Calculated properties

Within DFT (PBEsol), ScTaB2 [No. 31] (ε_[010] = +1.5%, uniaxial) is found to have a volume per atom of 12.0 Å³ per atom. CSi7 [No. 6] was studied in r2SCAN meta-GGA, where its volume per atom equals 17.3 Å³ per atom. face-centered cubic Ag (at p = 4 GPa) was studied in EAM (force field), where its volume per atom equals 16.5 Å³ per atom. Measurements on Ag (Fm-3m) at ambient pressure find a volume of 16.87 Å³/atom (diffraction). RuCoNiSi6 [No. 44] (under biaxial strain of +1% in the (001) plane) was studied in DFT (PBE), where its volume per atom equals 13.8 Å³ per atom.